Calculated properties

Calculations on ordered Si0.5Ge0.5(010) surface in No. 44 (H-terminated 6.5 Å slab) with PBE yield an electron affinity (EA) of 3.7 eV.
Calculations on chlorine replacing carbon (Cl_C) in TaHfC2 in No. 166 (Cl doping level: 25%) with LDA yield an a of 3.189 angstrom, a c of 17.91 angstrom and a change in average atomic volume of 15.81 %.
With PBE, we obtain for lead replacing cadmium (Pb_Cd) in D019 Mg0.25Cd0.75 (site fraction 1/18) an a of 6.309 angstrom, a c of 5.227 angstrom, a ⟨d_NN⟩ (dopant site, 12-fold coordination) of 3.234 angstrom and a change in average atomic volume of 2.671 %.
With PBE, we obtain for the (001) surface of WMo in P21/m (10.4 Å film) an average nearest-neighbor distance of 2.621 angstrom, a slab thickness between the outermost nuclei of 8.708 angstrom and a shortest interatomic distance of 2.549 angstrom.
With r2SCAN, we obtain for ordered TiGe0.75Si1.25 in No. 5 an a of 4.875 angstrom, a length of lattice vector b of 8.381 angstrom and a c of 8.611 angstrom.
Calculations on a neutral vacant germanium site (Va_Ge) (site 7 of 7) in SnSi6Ge7 in No. 8 (42-atom host supercell, chemical potentials taken from the elemental phases) with PBE yield a defect formation enthalpy ΔH_f of 2.6 eV.
With r²SCAN+rVV10, we obtain for CrMoS2Se2 in No. 156 an isotropic shear modulus μ (Hill approximation) of 27.46 GPa, a modulus of elasticity (Hill average) of 69.51 GPa, a C11 of 193.4 GPa, a C12 of 51.39 GPa and a C13 of 16.55 GPa.
Calculations on copper replacing magnesium (Cu_Mg) (site 2 of 2) in ordered Mg0.6Zn0.4O in No. 166 (site fraction 1/12) with PBE yield a calculated widest gap in the density of states around E_F of 1.140 eV and a calculated electronic gap between occupied and empty levels of 0.000 eV.
With r2SCAN, we obtain for tin replacing antimony (Sn_Sb) in ordered AlAs0.5Sb0.5 in No. 160 (site fraction 1/7) a calculated widest gap in the density of states around E_F of 0.530 eV and a calculated electronic gap between occupied and empty levels of 0.000 eV.
With optB88-vdW, we obtain for Ag3Sb(100) surface in No. 59 (d_slab = 9.8 Å) an electronic DOS in a window of about ±0.2 eV centered on the Fermi energy of 0.215 states/eV per atom.
With LDA, we obtain for a film with its surfaces parallel to the (001) planes of platinum diarsenide (thickness of about 11 Å, with substitution of the outermost As by Bi) an electronic DOS in a window of about ±0.2 eV centered on the Fermi energy of 0.482 states/eV per atom.
With PBEsol, we obtain for PdPtK4 in No. 166 an orientationally averaged effective hole mass (harmonic average) of 1.539 m0, an isotropic shear modulus μ (Hill approximation) of 6.91 GPa, a modulus of elasticity (Hill average) of 17.88 GPa, a C11 of 23.27 GPa and a C12 of 9.41 GPa.
Calculations on BiCu4As2PS4 in No. 6 with PBE yield an electronic DOS in a window of about ±0.4 eV centered on the Fermi energy of 0.141 states/eV per atom.
Calculations on a freestanding sheet of BiSbTe3 with PBE yield an electron affinity (EA) of 4.5 eV.
Experimentally, Ag (Fm-3m) has a volume of 17.05 Å³/atom (293 K, diffraction). Calculations on fcc elemental silver with revPBE yield an atomic volume of 18 Å3/atom.
Calculations on ordered Cd0.5Zn0.5O in No. 156 with r²SCAN+D4 yield an atomic volume of 14 Å3/atom.